{"formula": "LaYCuO4", "sg": "Aem2, No. 39", "case": "(010) in-plane biaxial strain of +2.4%, no out-of-plane cell relaxation", "xc": "DFT-PBE", "computed band gap [eV]": 0.00}
{"formula": "HfZrO4", "sg": "Cmmm, No. 65", "xc": "DFT-PBEsol", "V/N [Å3/atom]": 12.5}
{"formula": "Mg2BiTaN4", "sg": "I-4m2", "xc": "PET-OMat-S (machine-learned potential)", "V/N [Å3/atom]": 12.4}
{"formula": "InGa2AlS6", "sg": "Cm, No. 8", "xc": "MACE-MPA-0 (machine-learned potential)", "remark": "without LO-TO splitting", "highest-frequency Γ mode without LO–TO splitting [1/cm]": 408}
{"formula": "HfSSe", "case": "sheet", "xc": "DFT-r2SCAN", "EA [eV]": 4.98}
{"formula": "HfGe2Si3N8", "sg": "Pm, No. 6", "xc": "DFT-PBEsol", "average electron effective mass [m_0]": 0.41}
{"formula": "Pb7Sn", "sg": "P3m1, No. 156", "xc": "DFT-PBEsol", "V/N [Å3/atom]": 40.4}
{"formula": "SbInNi2O6", "sg": "R3", "case": "+3% biaxial strain in the (0001) plane, other dimensions held", "xc": "DFT-PBE", "largest atomic spin magnetic moment [μB]": 1.469, "measured": "unstrained SbInNi2O6 (trigonal corundum-related Ni3TeO6 type, R3): ordered moment = 1.89 μB (for Ni, 1.7 K, neutron powder diffraction)"}